DFT results

Experimentally, MnSb2O6 (P321) has a volume of 11.75 Å³/atom (diffraction). MnSb₂O₆ (P4₂/mnm) was studied in PBEsol (remark: not the ground state), where its volume equals 11.7 Å³ per atom.
MnRu2Al3 (P4/mmm) was studied in HSE06 (remark: doubtful), where its volume equals 13.8 Å³ per atom.
Within r2SCAN, RhPdO₂ delafossite (-2.4% strain applied along the [0001] axis) is found to have a volume of 12.0 Å³ per atom.
Ca₄PdS₆ (R-3c) was studied in PBEsol, where its volume equals 20.8 Å³ per atom.
TaNb₂VN₄ (Pmm2) (+2% equibiaxial strain in (001)) was studied in PBEsol, where its volume equals 10.4 Å³ per atom.
Within PET-OMat-S (machine-learned potential), HfVSi (P-62m) is found to have a volume of 16.1 Å³ per atom.
Within r2SCAN, Zr2CoNi (Amm2) is found to have a volume of 16.3 Å³ per atom.
SrMoPO₂ (P4/mmm) was studied in PBEsol, where its volume equals 15.3 Å³ per atom.